Computed values

With PBE, we obtain for BaZnSi (space group P63/mmc) an enthalpy of formation of -0.40 eV per atom.
Calculations on K2MgSiS4 (space group I-42m) with r2SCAN+rVV10 yield a V/N of 22.9 Å³/atom.
Calculations on KCu3Te3 (space group Cmcm, No. 63) with r2SCAN+rVV10 yield an enthalpy of formation of -0.34 eV per atom.
Calculations on CuInGaO4 (space group P2/m, No. 10) with r2SCAN yield a V/N of 11.5 Å³/atom.
With r2SCAN+rVV10, we obtain for CsGdSe2 (space group R-3m, No. 166) a maximum on-site magnetic moment of 6.99 μ_B, a μ_0M_s of 0.00 T and a lowest energy among non-FM spin configurations, referenced to FM of -2 meV per magnetic atom.
With r2SCAN, of the electrons alone, we obtain for Na2Ca2ThO5 (space group C2/m, No. 12) a refractive index of 1.848 and a birefringence of 0.118.
With r2SCAN, we obtain for KCuF4 (space group I4/mcm, No. 140) a density of 3.23 g cm⁻³, a ΔE vs. competing phases of 43 meV atom⁻¹ and a crystal binding energy relative to isolated atoms of 3.53 eV per atom.
With r2SCAN, we obtain for Eu2HF3 (space group P2_1/m, No. 11) (remark: the magnetic order is undecided) a maximum on-site magnetic moment of 6.73 μ_B, a μ_0M_s of 1.85 T and a lowest energy among non-FM spin configurations, referenced to FM of 0.0 meV per magnetic atom.
Calculations on BaTiTeO6 (space group P312, No. 149) with r2SCAN yield a density of 4.98 g cm⁻³, a ΔE vs. competing phases of -45 meV atom⁻¹ and a crystal binding energy relative to isolated atoms of 5.35 eV per atom.
With r2SCAN, we obtain for MgMnAs (space group P-62m, No. 189) a density of 5.03 g cm⁻³, a crystal binding energy relative to isolated atoms of 3.04 eV per atom and a density of states at the Fermi level of 0.436 per eV per atom.
With r2SCAN+U, we obtain for LiGeSbO4 (space group P2_1, No. 4) a total magnetic moment per atom of 0.00 μB/atom.
Calculations on MnAlC2 (space group P6_3/mmc, No. 194) (ISPIN = 1) with r2SCAN yield a G of 183 GPa and a Young's modulus (Y) of 453 GPa.
With r2SCAN+U, we obtain for Li4Fe3WO8 (space group C2, No. 5) a total magnetic moment per atom of 0.00 μB/atom.
With r2SCAN+rVV10, we obtain for MgH6C2O6S2 (space group P-3) (orbitals: C H Mg O S) a calculated difference between the minimum direct gap and the fundamental band gap of the freestanding monolayer of 0.28 eV, a monolayer ionization potential of 5.78 eV, a vacuum level offset ΔE_vac between the two sides of an isolated layer of 0.00 eV, a calculated band gap increase from bulk to freestanding monolayer of 0.01 eV and an areal magnetization of an isolated monolayer of 0 μB per nm².
With PBE, we obtain for bialkali antimonide CsK2Sb an enthalpy of formation of -0.40 eV per atom.
With r2SCAN+rVV10, we obtain for UO3 (space group Cmmm, No. 65) a V/N of 19.2 Å³/atom. Measurements on UO3 (Pm-3m) find a volume of 18.06 Å³/atom (diffraction).